Calculated properties

LiYF4 (R-3m, no. 166) | DFT (PBE) (remark: doubtful) | hole eff. mass (directional harmonic avg.) 4.913 m_0
CuAu-ordered InGaP2 (P-4m2, no. 115) | DFT (PBEsol) | lowest zone-centre optic mode frequency (negative when imaginary) 78.55 cm-1
YSc4InN6 (C2/m, no. 12) | PW91 | calculated bandgap 0.82 eV
In2PAs (P-4m2, no. 115), under biaxial strain of -1.5% in the (001) plane | DFT (PBE) | mean atomic volume 27.6 A^3/atom
Pd2SeTe (P-6m2, no. 187), under biaxial strain of +2% in the (0001) plane | DFT (r2SCAN) | calculated bandgap 0.00 eV
PtIr2CoSi4 (Pm, no. 6) | DFT-LDA | mean atomic volume 13.5 A^3/atom
Mn3InC (Pm-3m), no spin | DFT (r2SCAN) (remark: doubtful: it includes the strain energy of another functional's geometry) | total energy relative to the ferromagnetically initialized calculation 629.9 meV per Mn atom
wurtzite CdS, under biaxial strain of -0.75% in the (0001) plane | DFT (PBE) | a 4.172 Å | c-axis lattice parameter 6.885 Å | volumetric mass density 4.623 g/cm3 | mean nearest-neighbor separation 2.561 Å | minimum first-shell distance around S 2.561 Å | first-shell S bond distance (max.) 2.571 Å; vs measured: unstrained CdS (P63mc): density 4.8 g/cm³ (Ag-activated scintillator); unstrained CdS (hexagonal, P63mc): a = 4.14, c = 6.71 Å
NiAs-type CrTe (P63/mmc, no. 194), under biaxial strain of +1% in the (0001) plane | DFT (r2SCAN) (remark: not the ground state) | electronic DOS in a window of about ±0.2 eV centered on the Fermi energy 1.104 states/eV per atom | average electron speed at the Fermi level 3.180 10⁵ m/s | largest atomic spin magnetic moment 3.737 Bohr magnetons; vs measured: unstrained CrTe (NiAs type, P63/mmc): ordered moment 2.45 μB (for Cr)
Al3As2Sb (P3m1, no. 156) | DFT (PBEsol) | elastic stiffness coefficient c33 126.9 GPa | elastic stiffness coefficient c44 30.40 GPa | hole eff. mass (directional harmonic avg.) 0.227 m_0
NbTaN2 (Pmm2, no. 25) | DFT (PBEsol) | relative energy vs. the P-6m2 ordering with 25% heteroatomic pairs -0.650 meV atom⁻¹
Sn3S2Se (Immm, no. 71) | DFT (PBEsol) | lowest zone-centre optic mode frequency (negative when imaginary) -32.72 cm-1
GeSb2S2Te2, sheet | HSE06@PBE (remark: doubtful: the step to a band edge, which was taken from another method's bands, may not hold here) | EA 4.77 eV
HfTa2Nb2N5 (I4mm, no. 107) | DFT (PBEsol) | mean atomic volume 10.7 A^3/atom
theta-Al2O3, +4.5% axial strain along [010] at fixed cross-section | DFT (PBE) | mean nearest-neighbor separation 1.817 Å | minimum first-shell distance around Al 1.779 Å | first-shell Al bond distance (max.) 2.093 Å
Pb3TiO5 (I4/mcm) | LDA+U | mean atomic volume 14.8 A^3/atom
Bi2SeTe2, free-standing 2D crystal | MS2 | hole eff. mass (directional harmonic avg.) 0.562 m_0
NaZnAs (P4/nmm, no. 129), lattice fixed to that of NaZnSb | HSEsol | calculated bandgap 0.68 eV
cubic AlSb | PET-OMat-S (machine-learned potential) (remark: without LO-TO splitting) | highest phonon wavenumber at q = 0 (without LO–TO splitting) 304 cm-1; vs measured: highest zone-centre phonon 319 cm⁻¹ (infrared reststrahlen reflectivity)
Sr2ScTaO6 (Amm2, no. 38), applied [001]–[100] shear of +3.6% | DFT (PBE) (remark: doubtful: the cell may not be fully relaxed) | calculated bandgap 1.44 eV
InTe, free-standing 2D crystal, lattice fixed to that of InSe | HSE06@PBE | calculated Eg^dir 2.542 eV
W3MoGeSi7 (I4mm, no. 107), under biaxial strain of +3% in the (110) plane | DFT (PBE) | electronic DOS in a window of about ±0.4 eV centered on the Fermi energy 0.202 states/eV per atom | strain energy per atom 34.22 meV atom⁻¹ | mean in-plane stress σ∥ (positive = tensile) 12.56 GPa
Co2PtAl4 (Cm, no. 8) | DFT-LDA (remark: doubtful: it includes the strain energy of another functional's geometry) | ΔEf -0.55 eV/atom
Zn2GaAl3O8 (Cm) | revPBE | calculated bandgap 2.41 eV